Calculated properties

According to HSE06@PBE, B6N5P (space group Cm) (biaxially strained by +2% in the (010) plane) has a theoretical energy band gap of 2.1 eV.

At the r2SCAN+D3(BJ) level, W2SSe2Te (space group P3m1) shows a theoretical energy band gap of 0.7 eV.

According to GLLB-SC, ordered Ge0.25Si0.75O2 (space group P321) ((0001)-plane biaxial strain: +2%, cell clamped out of plane) has a theoretical energy band gap of 7.8 eV.

According to r2SCANh, GeSb2S2Te2 (space group R3m) has a theoretical energy band gap of 0.8 eV.

At the PBEsol level, Mg2SnSiAs4 (space group I-4) (biaxially strained by -1% in the (110) plane) shows a theoretical energy band gap of 1.1 eV.

According to HSE06@PBE, MoSTe (space group R3m) (biaxially strained by -1.6% in the (0001) plane) has a theoretical energy band gap of 0.9 eV.

According to PBE, RbCuF3 (space group Pm-3m) (at the lattice parameters of RbMnF3) has a theoretical energy band gap of 0.0 eV.

At the PBEsol level, TiCoCuAl (space group P4mm) (under uniaxial strain of -0.5% in the [100] direction) shows a theoretical energy band gap of 0.0 eV.

According to r2SCAN+rVV10, InGaSe2 (space group R3m) (+4.5% uniaxial strain along [1-100]) has a theoretical energy band gap of 0.5 eV.

According to r2SCAN, Sc2O3 (space group R3m) (under uniaxial strain of -1.2% in the [11-20] direction) has a theoretical energy band gap of 3.4 eV. As measured, unstrained Sc2O3 (Ia-3) has a band gap of 5.7 eV.

According to GFN1-xTB (tight binding), 21R-SiC (space group R3m) (biaxially strained by +1.6% in the (0001) plane) has a theoretical energy band gap of 2.1 eV. Experiment gives unstrained SiC (21R, R3m) a band gap of 2.86 eV (exciton energy gap, at 4.2 or 6 K).

At the LDA level, a freestanding sheet of ordered SnS1.5Se0.5 (uniaxially strained by +1.5% along a shortest lattice vector) shows a theoretical energy band gap of 0.9 eV.

At the LDA level, ordered Ga0.5Al0.5Sb (space group Cm) (uniaxial ε_[001] = +1.6%, ε_⊥ = 0) shows a theoretical energy band gap of 0.3 eV.

According to PBEsol, PdNi3GeSi3 (space group Pm) (+2% biaxial strain in the (100) plane) has a theoretical energy band gap of 0.0 eV.

According to PBE, LiFeF4 (space group I4_1/amd) (remark: not the ground state; doubtful) has a theoretical energy band gap of 1.1 eV.

At the B3PW91 level, SrO (space group P6_3/mmc) (at the lattice parameters of BaO) shows a theoretical energy band gap of 4.0 eV. Experimentally, unstrained SrO (Fm-3m) has a band gap of 5.8 eV.

At the HSE06@PBE level, CsHgAs3O6 (space group R3) (-1% biaxial strain in the (0001) plane) shows a theoretical energy band gap of 2.8 eV.

According to HSEsol, AuInBr4 (space group C2/m) has a theoretical energy band gap of 1.5 eV.

According to LDA, Ca2N (space group R-3m) (at a pressure of 3 GPa) has a theoretical energy band gap of 0.0 eV.

At the WC level, L12 Pt3Fe (space group Pm-3m) shows a theoretical energy band gap of 0.0 eV.

At the PBEsol level, Y2AlSi2 (space group Immm) (uniaxial ε_[010] = +4.5%, ε_⊥ = 0) shows a theoretical energy band gap of 0.0 eV.

According to PBEsol+D3(BJ), Ga2AlB3N6 (space group Amm2) (at a pressure of 6 GPa) has a theoretical energy band gap of 2.2 eV.

According to HSE03, Ni8CO (space group P4/mmm) (nonmagnetic calculation) has a theoretical energy band gap of 0.0 eV.

According to HSEsol, rutile TiO2 (uniaxial ε_[100] = +2%, ε_⊥ = 0) has a theoretical energy band gap of 3.3 eV. In the lab, unstrained TiO2 (rutile, P42/mnm) shows a band gap of 3.0 eV.

According to GW (G0W0@PBE), ordered Rb0.5Na0.5H (space group P4/mmm) has a theoretical energy band gap of 4.2 eV.

According to SCAN, Sn3N4 (space group I-43d) has a theoretical energy band gap of 0.4 eV. In experiments on Sn3N4 (Fd-3m), the band gap is 1.6 eV (powder, soft X-ray absorption and emission spectroscopy).

At the GLLB-SC level, a freestanding sheet of BiInBr6 (+4.8% equibiaxial in-plane strain) shows a theoretical energy band gap of 4.8 eV.

According to HSE06@PBE, ZnGa6SiN8 (space group P-42m) (shear strain of +1.2% between the [110] and [001] directions) has a theoretical energy band gap of 3.1 eV.

At the GW (G0W0@PBEsol) level, GaAlO3 (space group R3m) (under uniaxial strain of -3% in the [1-100] direction) shows a theoretical energy band gap of 4.0 eV. When GaAlO3 (alloy, R-3c) is measured, the band gap is 6.45 eV (film, XPS energy-loss onset).

According to PBE0, MgHg3S2Te2 (space group P3m1) has a theoretical energy band gap of 0.7 eV.

According to PBEsol, PbBi2Te4 (space group I-4m2) (at 1.5 GPa) has a theoretical energy band gap of 0.0 eV. Experimentally, PbBi2Te4 (R-3m) has a band gap of 0.23 eV (an indirect gap, at 17 K, by angle-resolved photoemission, on a single crystal).

At the GW (G0W0@LDA) level, cubic CsPbBr3 (space group Pm-3m) shows a theoretical energy band gap of 2.6 eV.